First-principles data

| crystal | symmetry | system | method | result | measured |
|---|---|---|---|---|---|
| DyPdPb | P-62m | - | DFT-r2SCAN | real part of the dielectric function at 633 nm -1.1; imaginary permittivity ε″ at 633 nm 23 | - |
| LaMgAg2Al2 | P-3m1 | - | DFT-r2SCAN | V_zz(La) -3.21 ×10²¹ V/m²; La quadrupolar asymmetry parameter η_Q 0.00; La NQCC (absolute value) 16.0 MHz; highest La NQR frequency 3.43 MHz; V_zz(Mg) -0.15 ×10²¹ V/m²; Mg quadrupolar asymmetry parameter η_Q 0.00 | - |
| Ta3V3Ir2 | R32 | - | DFT-r2SCAN | average Bader volume of Ta 14.8 Å³; average Bader volume of V 10.6 Å³; average Bader volume of Ir 23.0 Å³ | - |
| Y2TiPd9 | P4/mmm | - | DFT-r2SCAN | interband contribution to ε_2 at 3 eV 28; interband contribution to ε_2 at 5 eV 8.6 | - |
| Ba2Pt3SnO12 | Cm | - | DFT-r2SCAN | Pt spin moment magnitude (with SOC) 0.33 Bohr magnetons; total spin magnetic moment with spin-orbit coupling 3.42 μB per formula unit | - |
| CaAlGe | P-6m2 | - | DFT-r2SCAN | aluminum 3p occupation number per atom 2.4; occupied Al 3p band center relative to the Fermi level -3.59 eV; germanium 4s occupation number per atom 1.3; occupied Ge 4s band center relative to the Fermi level -9.31 eV; germanium 4p occupation number per atom 3.6; occupied Ge 4p band center relative to the Fermi level -3.04 eV | - |
| AgPtPS2 | Cmc2_1 | - | DFT-r2SCAN | sulfur 3p occupation number per atom 4.6; mean energy of the filled sulfur 3p states measured from the valence band edge -3.80 eV | - |
| Ba2Sb2As | Immm | - | r2SCAN+rVV10 | barium 5p occupation number per atom 6.0; occupied Ba 5p band center relative to the Fermi level -13.64 eV; antimony 5s occupation number per atom 1.8; occupied Sb 5s band center relative to the Fermi level -8.74 eV; antimony 5p occupation number per atom 4.1; occupied Sb 5p band center relative to the Fermi level -2.03 eV | - |
| disilver trioxide (Ag2O3) | Fdd2 | - | DFT-r2SCAN | m*_DOS (electrons) 2.4 m₀; N_c at 300 K 9.4e+19 cm⁻³; energy offset of the second conduction band from the first 0.43 eV; effective mass (holes) 4.1 m₀; valence-band density-of-states effective mass 6.2 m₀; VB effective density of states at 300 K 3.8e+20 cm⁻³ | - |
| EuCu5In | R-3m | - | DFT-r2SCAN | average volume per atom 15.8 Å3/atom | volume = 16.35 Å³/atom (293 K, diffraction) |
| indium vanadate (InVO4) | Pnc2 | - | DFT-r2SCAN | energy offset between the first and second valence bands 0.05 eV | - |
| Ti2Ta4W | P-1 | - | DFT-r2SCAN | interband contribution to ε_2 at 0.5 eV 151; interband contribution to ε_2 at 0.75 eV 78; interband contribution to ε_2 at 1 eV 43; interband contribution to ε_2 at 1.25 eV 26; interband contribution to ε_2 at 1.5 eV 19; interband contribution to ε_2 at 2 eV 14 | - |
| SrPt4Bi | F-43m | - | DFT-r2SCAN | platinum 5d occupation number per atom 9.1; occupied Pt 5d band center relative to the Fermi level -3.10 eV; bismuth 6s occupation number per atom 1.9; occupied Bi 6s band center relative to the Fermi level -11.17 eV; bismuth 6p occupation number per atom 3.1; occupied Bi 6p band center relative to the Fermi level -3.80 eV | - |
| C14H10Br2CuN4 | P2_1/c | - | r2SCAN+rVV10 | stiffness matrix element C46 -3.1 GPa | - |
| Ca2YAl | P4mm | - | DFT-r2SCAN | absorption cross section per unit volume of a small sphere in water from 400 to 700 nm 35 μm²/μm³; absorption cross section per unit volume of a small sphere in water from 700 to 1350 nm 6.0 μm²/μm³ | - |
| Cs4TeO5 | I4 | - | DFT-r2SCAN | average volume per atom 23.9 Å3/atom | - |
| Y3RhAg2 | P-3m1 | - | DFT-r2SCAN | 450 nm reflectance 39 %; 550 nm reflectance 40 %; 633 nm reflectance 50 %; 650 nm reflectance 54 % | - |
| La6MgTe8 | Fm-3m | - | r2SCAN+rVV10 | density of electronic states at ε_F 0.34 per eV per atom | - |
| SrSn3Te4 | P4/mmm | 119Sn Mössbauer spectrum | r2SCAN+rVV10 | average Mössbauer isomer shift (IS) referenced to CaSnO3 or SnO2 3.58 mm/s | - |
| Zr4NbN4 | I4/m | - | DFT-r2SCAN | Nb NQCC (absolute value) 4.99 MHz; highest Nb NQR frequency 0.832 MHz; V_zz(N) -0.22 ×10²¹ V/m²; N quadrupolar asymmetry parameter η_Q 0.79; N NQCC (absolute value) 0.107 MHz; highest N NQR frequency 0.102 MHz | - |
| epsilon-Bi2O3 | Pccn | - | DFT-r2SCAN | m*_DOS (electrons) 0.62 m₀; N_c at 300 K 1.2e+19 cm⁻³; energy offset of the second conduction band from the first 0.15 eV; effective mass (holes) 1.3 m₀; valence-band density-of-states effective mass 1.5 m₀; VB effective density of states at 300 K 4.5e+19 cm⁻³ | - |
| Ti4GeC2Sb | P-6m2 | - | DFT-r2SCAN | free-carrier plasma frequency 4.71 eV; Fermi velocity v_F (rms) 4.88 ×10⁵ m/s; resistivity–mean free path product (ρλ) 11.2 ×10⁻¹⁶ Ω m²; smallest principal plasma frequency 2.96 eV; maximum plasma frequency 5.37 eV; product of resistivity and electron mean free path along the most favourable axis 8.81 ×10⁻¹⁶ Ω m² | - |
| NHS7 | Pnma | - | r2SCAN+rVV10 | formation enthalpy 0.04 eV/atom | formation enthalpy = 89.3 kJ/mol, or 0.103 eV/atom (298 K) |
| SmCo3P2 | Pmmn | - | DFT-r2SCAN | density of electronic states at ε_F 0.48 per eV per atom | - |